Calculated properties

| Compound | Symmetry | System | observed | Method | Remark | Result |
|---|---|---|---|---|---|---|
| Ruddlesden–Popper K2NiF4 | - | (001) surface, slab thickness = 19.4 Å | - | DFT-PBEsol | not the ground state | ionization potential (IP) 3.7 eV |
| TaMoB | No. 63 | (001) surface, slab thickness = 6.3 Å | - | DFT-HSE06 | - | D(E) averaged from about 0.2 eV below to about 0.2 eV above EF 0.369 states/eV per atom |
| NbAl2W12 | No. 87 | - | - | SevenNet-l3i5 (machine-learned potential) | - | bulk elastic modulus 274 GPa |
| ScHfTaO6 | No. 102 | (100) surface, slab thickness = 9.6 Å | - | DFT (LDA) | - | ionization potential (IP) 7.9 eV |
| Mg2La3Ag | No. 12 | - | - | DFT-r2SCAN | - | lattice parameter along the a axis 5.568 Å; unit-cell parameter b 16.67 Å; c-axis lattice parameter 3.896 Å |
| CdZn5SeTe5 | No. 156 | Se-site Sb (Sb_Se), 1 out of 4 | - | DFT-r2SCAN | - | ΔE_sub 2.4 eV |
| Pt9Ge5As | No. 11 | middle pair | - | DFT-HSE06 | - | D(E) averaged from about 0.4 eV below to about 0.4 eV above EF 0.293 states/eV per atom |
| Mg2AgGaS4 | No. 121 | (100) surface, slab thickness = 5.7 Å | - | DFT-HSE06 | - | calculated lowest direct bandgap 2.824 eV |
| V4Rh | No. 12 | (010) surface, slab thickness = 6.2 Å | - | DFT-PBEsol | - | specific surface energy 2.9 J/m² |
| FeW3 | No. 225 | - | - | PET-OMat-S (machine-learned potential) | - | formation energy 0.2 eV/atom |
| CrFeIr2 | Pmm2 | W substituting for Cr, 1 in 8 | - | DFT-r2SCAN | doubtful | D(E) averaged from about 0.4 eV below to about 0.4 eV above EF 0.715 states/eV per atom; DOS spin polarization near EF -16.41 %; total spin magnetic moment of the cell 9.319 μ_B; largest local spin magnetic moment μ_spin 3.103 μ_B |
| Zr2V3Ru | P63/mmc | - | - | HSEsol | - | D(E) averaged from about 0.4 eV below to about 0.4 eV above EF 0.691 states/eV per atom |
| VMo | Pm-3m | (110) surface, 10.7 Å film | - | PET-MAD-S 1.6 (machine-learned potential) | - | specific surface energy 2.9 J/m² |
| MnGeCl4 | No. 12 | - | - | r²SCAN+rVV10 | - | lattice parameter along the a axis 11.79 Å; unit-cell parameter b 3.751 Å; c-axis lattice parameter 6.615 Å |
| B2 RuSi | - | - | - | TASK | - | D(E) averaged from about 0.4 eV below to about 0.4 eV above EF 0.150 states/eV per atom |
| WPtNi | No. 107 | (110) surface, slab thickness = 5.8 Å | - | DFT-r2SCAN | - | specific surface energy 2.8 J/m² |
| CsKSc2Te4 | No. 12 | - | - | DFT-PBEsol | - | hole effective mass mh* harmonically averaged over directions 0.319 mₑ; energy of mixing ΔE_mix (reference states: CsScTe2 and KScTe2, both in space group P63/mmc) 8.802 meV/atom |
| PbBiVO5 | No. 2 | neutral missing vanadium atom (Va_V), simulation box of 32 atoms | - | LDA+U | doubtful | calculated widest DOS gap near the Fermi level EF 0.951 eV |
| CsYSnCl6 | No. 149 | (11-20) surface, slab thickness = 10.8 Å | - | DFT-r2SCAN | doubtful: it includes the strain energy of another functional's geometry | specific surface energy 0.2 J/m² |
| HfNi2ZnAl4 | I4/mmm | Ti substituting for Hf, 1 in 4 | - | DFT-PBEsol | - | ΔE_sub 0.1 eV |
| CsRb3Cd2Sn2 | No. 6 | neutral missing Rb atom (v_Rb) (site 1 of 3), simulation box of 32 atoms | - | B1WC | - | largest local spin magnetic moment μ_spin 0.138 μ_B |
| SiGe2N4 | No. 11 | (010) surface, slab thickness = 4.5 Å | - | DFT-r2SCAN | - | mean nearest-neighbour (NN) spacing 1.726 Å; vertical distance between the film's topmost and bottommost nuclei 3.713 Å; smallest interatomic separation 1.613 Å |
| CsVP2S7 | No. 5 | - | a = 8.601, b = 9.518, c = 6.729 Å (single crystal, 293 K, single-crystal X-ray diffraction, on the paper's own axes) | DFT-HSE06 | - | lattice parameter along the a axis 8.629 Å; unit-cell parameter b 9.733 Å; c-axis lattice parameter 7.143 Å |
| sylvanite AuAgTe4 | - | Te-site Se (Se_Te) (4-fold site), 12.5% Se-doped | - | DFT-r2SCAN | - | lattice parameter along the a axis 8.938 Å; unit-cell parameter b 4.580 Å; c-axis lattice parameter 10.11 Å; mean dopant–neighbour distance over the 4 closest atoms 2.848 Å; per-atom volume change ΔV/V0 -2.377 % |
| In4GaAl3Sb8 | No. 42 | neutral In-on-Al antisite defect (In_Al) (site 1 of 2), simulation box of 32 atoms | - | vdW-DF-cx | - | calculated widest DOS gap near the Fermi level EF 0.229 eV; calculated energy separation between the highest filled and lowest empty states 0.229 eV |
| Li2AcBS4 | No. 121 | Ac-site Ba (Ba_Ac), 1 out of 4 | - | TASK | - | calculated widest DOS gap near the Fermi level EF 3.289 eV; calculated energy separation between the highest filled and lowest empty states 0.000 eV |
| Mn2ZnGa | Fm-3m | (110) surface, 4.1 Å film | - | DFT-HSE06 | doubtful: it includes the strain energy of another functional's geometry | specific surface energy 0.9 J/m² |
| Mg2Cd3S4Se | R3m | (11-20) surface, 8.2 Å film | - | rev-vdW-DF2 | - | conduction band minimum below the vacuum level 4.2 eV |
| BaPbTaNbO6 | No. 139 | - | - | BEEF-vdW | doubtful: it includes the strain energy of another functional's geometry | energy of mixing ΔE_mix (reference states: BaPbTa2O6 and BaPbNb2O6, both in space group P4/mmm) -7.769 meV/atom |
| Hf3ZrCN2 | R3m | (11-20) surface, 8.0 Å film | - | r²SCAN+SOC | doubtful: it includes the strain energy of another functional's geometry | specific surface energy 2.6 J/m² |
| chalcopyrite ZnSnAs2 | - | Zn-site Ge (Ge_Zn), 1 out of 8 | - | SevenNet-0 (machine-learned potential) | - | ΔE_sub 0.6 eV |
| TiTa5Al2C4 | No. 156 | Al-site Ga (Ga_Al) (next to 6 Al and 6 Ta), 1 out of 8 | - | DFT-HSE06 | - | D(E) averaged from about 0.4 eV below to about 0.4 eV above EF 0.214 states/eV per atom |